[revPBE] MnNi6Al (space group P4/mmm, No. 123): total magnetic moment per atom = 0.67 μB/atom; vs lab value: MnNi6Al (alloy, Pm-3m): saturation moment per atom 0.4662 μB (vibrating sample magnetometer down to 4.2 K)
[r²SCAN+D3(BJ)] Mg2Cd3HgTe6 (space group Cm, No. 8), (100) in-plane biaxial strain of +3%: harmonic average of the effective mass of holes over crystal directions = 0.259 m₀
[revTPSS] Pb2HfNbO6 (space group Fm-3m, No. 225): density of electronic states g(E) within roughly 0.4 eV on either side of the Fermi level = 0.378 states/eV per atom
[PBEsol] AlN (space group F-43m, No. 216), with the lattice vectors of GaN (remark: without LO-TO splitting): ω_max(Γ) = 581 cm-1; vs lab value: AlN (F-43m): highest zone-centre phonon 646 cm⁻¹ (film, infrared spectroscopic ellipsometry)
[MACE-MPA-0 (machine-learned potential)] Cd4Be2S3Se3 (space group P3m1, No. 156) (remark: without LO-TO splitting): ω_max(Γ) = 546 cm-1
[PBE+rVV10L] SiO2 (space group I4/mmm, No. 139) (remark: doubtful: it includes the strain energy of another functional's geometry): E_form = -2.81 eV/atom; vs lab value: SiO2 (cristobalite): formation enthalpy -909.5 kJ/mol (298 K, marked uncertain)
[PET-OMat-S (machine-learned potential)] Co2Ni5 (space group Immm, No. 71), ε_[100] = +2%, uniaxial: average volume per atom = 10.9 Å³/atom
[PBE] TaTiC2 (space group R-3m, No. 166), +2.4% uniaxial deformation along [1-100], cell otherwise fixed: mean nearest-neighbor separation = 2.210 Å, minimum first-shell coordination distance d_min of Ti = 2.205 Å, maximum distance from Ti to its first-shell neighbors = 2.236 Å
[PET-MAD-S 1.6 (machine-learned potential)] ScTeCl, sheet, +2% biaxial strain in its plane (remark: without LO-TO splitting): ω_max(Γ) = 290 cm-1
[PBE] Ir, under an applied pressure of 4.5 GPa: density of electronic states g(E) within roughly 0.2 eV on either side of the Fermi level = 0.953 states/eV per atom, Fermi velocity averaged over the Fermi surface = 7.636 10⁵ m/s, free-carrier plasma energy averaged over all directions = 10.49 eV, directionally averaged resistivity–mean free path product = 3.720 10⁻¹⁶ Ω m²; vs lab value: Ir (Fm-3m): product of resistivity and mean free path 3.8 10⁻¹⁶ Ω m² (film, 295 K, by Fuchs' model, Fuchs-Sondheimer fit of resistivity against thickness)
[rigid-ion Morse (force field)] GeSi2O6 (space group C2, No. 5), ε_[100] = +1.6%, uniaxial: average volume per atom = 13.9 Å³/atom
[PBEsol] BaSrTi2O6 (space group P4/mmm, No. 123): theoretical smallest valence-to-conduction band gap at the same k-point = 1.889 eV; vs lab value: BaSrTi2O6 (alloy, Pm-3m): smallest direct gap 3.96 eV (film, optical transmittance)
[PBE] FeCoSi6P6 (space group P21): E_form = -0.28 eV/atom
[PBEsol] ScGaAs2 (space group P3m1, No. 156): theoretical band gap E_g = 0.75 eV
[GFN1-xTB (tight binding)] Mo2S3Se, 2D form: harmonic average of the effective mass of holes over crystal directions = 1.311 m₀
[HSE06] HfTiO4 (space group Pc), +1.5% uniaxial strain along [001]: theoretical band gap E_g = 4.78 eV; vs lab value: HfTiO4 (orthorhombic, Pbcn): optical gap 3.42 eV (nanostructure, nanocrystalline sputtered film, allowed indirect transition, optical transmission)
[MACE-MPA-0 (machine-learned potential)] LaNbS4 (space group I-4m2, No. 119), under an applied pressure of 3 GPa: average volume per atom = 27.3 Å³/atom
[PBE] SnGeSi2O8 (space group Amm2, No. 38): theoretical band gap E_g = 1.81 eV
[PBEsol] B2 AuZn (space group Pm-3m, No. 221): density of electronic states g(E) within roughly 0.2 eV on either side of the Fermi level = 0.231 states/eV per atom, Fermi velocity averaged over the Fermi surface = 14.83 10⁵ m/s, melting temperature = 832.2 K; vs lab value: melting point 760 °C
[PBE] B2 MgAu (space group Pm-3m): average volume per atom = 18.1 Å³/atom; vs lab value: volume 17.48 Å³/atom (diffraction)
[PBE] A15 Cr3Os: average volume per atom = 12.5 Å³/atom; vs lab value: volume 12.85 Å³/atom (diffraction)
[PBE] KCrP2O7 (space group C2, No. 5) (remark: doubtful): harmonic average of the effective mass of holes over crystal directions = 5.528 m₀
[PBEsol] Sn2Ge5Si (space group P3m1), +2.25% shear strain between [11-20] and [1-100]: mean nearest-neighbor separation = 2.514 Å, minimum first-shell coordination distance d_min of Si = 2.485 Å, maximum distance from Si to its first-shell neighbors = 2.590 Å
[LDA] Zn4S3Se (space group Pm, No. 6), ε_[001] = -0.75%, uniaxial: average volume per atom = 19.3 Å³/atom
[GW (G0W0 from PBE)] 3R-MoS2 (space group R3m): theoretical smallest valence-to-conduction band gap at the same k-point = 2.210 eV
[rSCAN] YScN2 (space group P4/mmm, No. 123) (remark: doubtful): conduction-band effective mass = 0.23 m₀
[LDA] FePtNi (space group P3m1), +1% biaxial strain in the (0001) plane: density of electronic states g(E) within roughly 0.2 eV on either side of the Fermi level = 0.888 states/eV per atom, Fermi velocity averaged over the Fermi surface = 3.899 10⁵ m/s, spin polarisation of the electronic states near the Fermi level = -56.49 %, maximum site-projected spin moment = 2.771 μ_B, elastic strain energy = 3.784 meV/atom, average in-plane stress (tensile positive) = 4.846 GPa
[HSE06] Li2TaNbO6 (space group R3, No. 146), shear strain of +2.25% between the [11-20] and [0001] directions: theoretical smallest valence-to-conduction band gap at the same k-point = 4.873 eV
[vdW-DF] BaCuP (space group P63/mmc, No. 194), ε_[0001] = +1%, uniaxial: density of electronic states g(E) within roughly 0.2 eV on either side of the Fermi level = 0.082 states/eV per atom, elastic strain energy = 0.754 meV/atom, uniaxial stress σ (positive in tension) = 0.744 GPa
[HSE06@PBE] zinc-blende ZnS (space group F-43m, No. 216): theoretical smallest valence-to-conduction band gap at the same k-point = 3.156 eV; vs lab value: band gap 3.6 eV (β, 0 K)
[r2SCAN] Pb2CrMoO8 (space group I-4m2, No. 119), with the lattice vectors of Ca2CrMoO8 (remark: doubtful): mean nearest-neighbor separation = 1.816 Å, mean distance between the lead site and the 8 closest atoms = 2.471 Å
[PBEsol] NaInSi2O6 (space group C2/c): crystallographic density D_x = 4.091 g/cm^3, mean nearest-neighbor separation = 1.753 Å, cell length a = 9.966 Å, unit-cell parameter b = 9.149 Å, c lattice constant = 5.412 Å, interaxial angle β in the conventional cell = 107.4 °; vs lab value: density 4.13 g/cm³ (pyroxene, calculated from X-ray cell)